* cubic Laves phase CaNi2: OFR2 volume 14.8 Å³/atom
* Y2AuSn (space group Amm2): r²SCAN volume 26.0 Å³/atom
* Se4Sn2Zr (space group Pbam): r²SCAN+rVV10 volume 28.5 Å³/atom
* HfO6RhSr2 (space group P2_1/c): r²SCAN volume 12.8 Å³/atom
* HfNb2C3 (space group C2/m): r²SCAN volume 11.6 Å³/atom
* Ba2O16Zr7 (space group R-3): r²SCAN+rVV10 volume 13.1 Å³/atom
* stannic bromide (space group P2_1/c): r²SCAN+rVV10 volume 35.5 Å³/atom; vs experimental value: volume = 38.96 Å³/atom (diffraction)
* Pb7In16TiO40 (space group Fmm2): r²SCAN volume 14.8 Å³/atom
* Al16Ba7O32Pt (space group P1): r²SCAN0 volume 14.5 Å³/atom
* Pb3Sc5 (space group P6_3/mcm): r²SCAN+rVV10 volume 24.0 Å³/atom; vs experimental value: volume = 23.90 Å³/atom (diffraction)
* FeLaO4Sr (space group I4mm): HSE volume 13.5 Å³/atom
* B2NiTa (space group Pnma): r²SCAN volume 9.5 Å³/atom; vs experimental value: volume = 9.58 Å³/atom (diffraction)